First-principles data

Formula  Symmetry  Method  Result  lab value
LuOH  R-3m  MACE-MPA-0 (machine-learned potential)  Hill shear modulus 65.33 GPa; Young's modulus E in the Hill approximation 164.4 GPa; elastic constant C11 224.1 GPa; elastic constant C12 98.75 GPa; elastic constant C13 52.28 GPa; elastic constant C33 181.6 GPa  -
CsGaS2-mC16  -  r²SCAN  theoretical density 3.507 g cm⁻³; mean nearest-neighbour (NN) spacing 2.639 Å; cell length a 7.501 Å; unit cell dimension b 12.34 Å; lattice parameter c 5.924 Å; lattice angle β of the conventional cell 112.9 degrees  a = 10.572, b = 10.571, c = 16.085 Å (monoclinic TlGaSe2 type, layered, single crystal, 293 K, single-crystal XRD, on the paper's own axes)